DFT results

* PbSnS2 (lead tin sulfide) (space group P-3m1, no. 164): HSE06 calculated bandgap energy 0.17 eV; vs observed: PbSnS2 (Pnma): optical gap = 1.05 eV
* La2FeSnO6 (space group R-3), (11-20) surface, 8.7 Å film: PBEsol+DMFT (remark: not the ground state) long-time d-shell moment in the paramagnet (maximum over sites) 4.629 μ_B, largest equal-time local magnetic moment of any d shell 4.667 μ_B
* CrB-type YSi (space group Cmcm), Sn substituting for Si, 1 in 16: HISS electronic density of states near the Fermi level (within about 0.4 eV) 0.397 states/eV per atom
* ScMg2SbO6 (space group R3, no. 146), neutral vacancy on the Mg sublattice (site 2 of 2), 40-atom cell, from the pure elements: SevenNet-l3i5 (machine-learned potential) energy of formation 7.35 eV
* Ti4N3 (titanium nitride) (space group I4/mmm, no. 139), (100)-oriented surface, 4.2 Å film: r²SCAN WF 2.90 eV
* TiNbAlN (titanium niobium aluminum nitride) (space group P-6m2, no. 187): HSE06 calculated bandgap energy 0.00 eV
* MgS2O7 (magnesium disulfate) (space group P-1, no. 2), substitutional Sb on the Mg site (site 1 of 2), 25% Sb: LDA total spin magnetic moment of the cell 1 μ_B, largest on-site spin moment 0.392 μ_B
* Ba2CaF6 (barium calcium fluoride) (space group Immm, no. 71), (010)-oriented surface, 8.9 Å film: HSE06 calculated bandgap energy 4.88 eV
* Zn2SiO4 (zinc orthosilicate) (space group I-42m, no. 121), (100)-oriented surface, 4.7 Å film: r²SCAN ionization potential (IP) 7.89 eV
* intermetallic Mg4MnPd5 (110) (space group P4/mmm, no. 123), 4.3 Å film: r²SCAN (remark: not the ground state) net spin moment 0.48 Bohr magnetons per atom
* Cu2GeS3 (copper germanium sulphide) (space group Imm2, no. 44), substitutional Bi on the Ge site, 1 in 5: PBEsol electronic density of states near the Fermi level (within about 0.4 eV) 0.279 states/eV per atom
* intermetallic MnRhCoZn (110) (space group F-43m, no. 216), 8.2 Å film: r²SCAN electronic density of states near the Fermi level (within about 0.2 eV) 0.597 states/eV per atom, spin polarization ratio near the Fermi energy -30.62 %, largest on-site spin moment 4.106 μ_B
* intermetallic MgZrAuAg (space group F-43m, no. 216), neutral antisite Zr on the Mg sublattice, 32-atom cell: r²SCAN average outward displacement of the defect's nearest neighbors -0.011 Å, maximum host-atom displacement Δr_max 0.059 Å
* ordered In0.5Ga0.5S (space group I4/mcm, no. 140): r²SCAN formation energy from the elements -0.65 eV atom⁻¹
* MnAgZn (space group P4/nmm), (100) surface, 6.9 Å film: LDA (remark: doubtful) electronic density of states near the Fermi level (within about 0.2 eV) 0.602 states/eV per atom, spin polarization ratio near the Fermi energy -5.42 %, largest on-site spin moment 3.248 μ_B
* In4GaAl2As7 (space group R3m), neutral As vacancy (site 2 of 7), 42-atom cell: HSE06 calculated energy gap between occupied and unoccupied states 0.000 eV
* Pb3O4 (lead tetroxide) (space group Pbam, no. 55), substitutional Be on the Pb site (site 2 of 2), 1 in 12: PBEsol substitution energy -1.68 eV
* CaSi2O5 (space group P-1, no. 2), substitutional Bi on the Si site (site 2 of 5), 1 in 8: HSE06 calculated largest Eg near the Fermi energy 4.479 eV, calculated energy gap between occupied and unoccupied states 1.082 eV, total spin magnetic moment of the cell 1 μ_B, largest on-site spin moment 0.176 μ_B
* NbSeTe (space group R3m): LDA calculated bandgap energy 0.00 eV
* HfTiSnS6 (hafnium titanium tin sulfide) (space group Cm, no. 8): HSE06+D3(BJ) electron band mass 0.60 m0
* YB2C2 (101) (space group I4/mcm, no. 140), 12.7 Å film: TASK electronic density of states near the Fermi level (within about 0.2 eV) 0.128 states/eV per atom
* intermetallic Mg2IrAl3 (space group R-3m, no. 166), neutral H interstitial, 24-atom cell: r²SCAN electronic density of states near the Fermi level (within about 0.4 eV) 0.321 states/eV per atom
* TaNb2CN2 (space group P3m1): HSE06 electronic density of states near the Fermi level (within about 0.4 eV) 0.240 states/eV per atom
* NbAs2 (niobium diarsenide) (space group C2/m, no. 12), (100)-oriented surface, 4.1 Å film: HSE06 calculated bandgap energy 0.00 eV; vs observed: bulk NbAs2 (C2/m): band gap = 0 eV (a metal, no gap)
* Ga2Se2Te (space group I41md, no. 109): GLLB-SC calculated bandgap energy 2.91 eV
* intermetallic YPd4Ga8 (space group I4/mmm, no. 139): PET-OMat-S (machine-learned potential) formation energy from the elements -0.54 eV atom⁻¹
* Ca2Zn3Ga4Si (calcium zinc gallium silicide) (space group C222, no. 21), substitutional Sn on the Ga site (site 3 of 3), 1 in 12: r2SCAN+SOC (remark: doubtful: it includes the strain energy of another functional's geometry) substitution energy 0.66 eV
* awaruite (FeNi3): HSE06 net spin moment 1.51 Bohr magnetons per atom; vs observed: saturation moment per atom = 1.2 μB (Cu3Au type, ordered, approximate)
* pyrite-type GeN2 (110), 9.9 Å film: LDA WF 5.29 eV
* PdAl3 (space group P21/m), Cd substituting for Al (3-fold site), 5.56% Cd: r²SCAN electronic density of states near the Fermi level (within about 0.4 eV) 0.255 states/eV per atom
* SnHgCu2Se3S (space group Cm, no. 8): MACE-MPA-0 (machine-learned potential) Hill-averaged shear modulus GH 17.83 GPa, E_Hill 47.96 GPa, highest Gamma-point phonon wavenumber of the calculated cell 275.4 1/cm, ΔH_mix relative to Cu2HgSnSe4 (I-42m) and Cu2HgSnS4 (I-42m) 0.115 meV per atom, Voigt-Reuss-Hill Poisson ratio ν_VRH 0.345, longitudinal wave velocity of the polycrystalline aggregate 3.533 km/s
* VIr2 (space group I41/amd), (101) surface, 3.7 Å film: vdW-DF2 WF 5.05 eV